## CaZn2P2 in #164
DFT-PBEsol results
unit cell dimension a: 3.980 Å
unit-cell edge length c: 6.716 Å
volumetric mass density: 4.195 g/cc
nearest-neighbor distance averaged over all atoms: 2.502 Å
experiment: a = 4.038, c = 6.836 Å (diffraction)

## ZrTaCN in #156
DFT-PBEsol results
unit cell dimension a: 3.113 Å
unit-cell edge length c: 5.418 Å
volumetric mass density: 10.89 g/cc
nearest-neighbor distance averaged over all atoms: 2.223 Å

## antifluorite Li2S in Fm-3m
DFT-PBEsol results
unit cell dimension a: 5.654 Å
volumetric mass density: 1.688 g/cc
nearest-neighbor distance averaged over all atoms: 2.448 Å
avg. distance from Li to its 4 NNs: 2.448 Å
experiment: a = 5.71 Å (fluorite, X-ray diffraction), density 1.66 g/cm³

## rhombohedral antimony, P = 1 GPa
DFT-PBEsol results
unit cell dimension a: 4.300 Å
unit-cell edge length c: 10.92 Å
volumetric mass density: 6.936 g/cc
nearest-neighbor distance averaged over all atoms: 2.920 Å
smallest first-neighbour distance of antimony: 2.920 Å
longest center-to-vertex distance in the Sb coordination polyhedron: 3.255 Å
experiment: Sb (A7, R-3m) at ambient pressure: a = 4.307, c = 11.273 Å (299 K); Sb (trigonal, R-3m) at ambient pressure: density 6.691 g/cm³ (single crystal, 298 K)

## face-centered cubic lead
DFT-r2SCAN results
unit cell dimension a: 5.001 Å
volumetric mass density: 11.01 g/cc
nearest-neighbor distance averaged over all atoms: 3.536 Å
avg. distance from Pb to its 12 NNs: 3.536 Å
experiment: a = 4.95 Å (cF4, 298 K), density 11350 kg/m³ (293 K)

## cristobalite-type boron arsenate in #82, biaxial ε∥ = +1.5%, (001) plane
DFT-r2SCAN results
unit cell dimension a: 4.563 Å
unit-cell edge length c: 6.740 Å
volumetric mass density: 3.544 g/cc
nearest-neighbor distance averaged over all atoms: 1.509 Å
smallest first-neighbour distance of boron: 1.472 Å
longest center-to-vertex distance in the B coordination polyhedron: 1.472 Å
experiment: unstrained BAsO4 (H0_7, I-4): a = 4.468, c = 6.81 Å; unstrained BAsO4 (tetragonal, I-4): density 3.64 g/cm³ (298 K)

## beta-lithium antimonide
DFT-r2SCAN results
unit cell dimension a: 6.532 Å
volumetric mass density: 3.398 g/cc
nearest-neighbor distance averaged over all atoms: 2.828 Å
smallest first-neighbour distance of antimony: 2.828 Å
longest center-to-vertex distance in the Sb coordination polyhedron: 2.828 Å
experiment: a = 6.576 Å, density 3.34 g/cm³ (β, X-ray density)

## Zr2Ni in #140, P = 1.5 GPa
DFT-PBEsol results
unit cell dimension a: 6.402 Å
unit-cell edge length c: 5.120 Å
volumetric mass density: 7.633 g/cc
nearest-neighbor distance averaged over all atoms: 2.665 Å
smallest first-neighbour distance of nickel: 2.560 Å
longest center-to-vertex distance in the Ni coordination polyhedron: 2.717 Å
experiment: Zr2Ni (I4/mcm) at ambient pressure: density 7.234 g/cm³ (single crystal, 293 K); Zr2Ni (I4/mcm) at ambient pressure: a = 6.487, c = 5.266 Å (diffraction)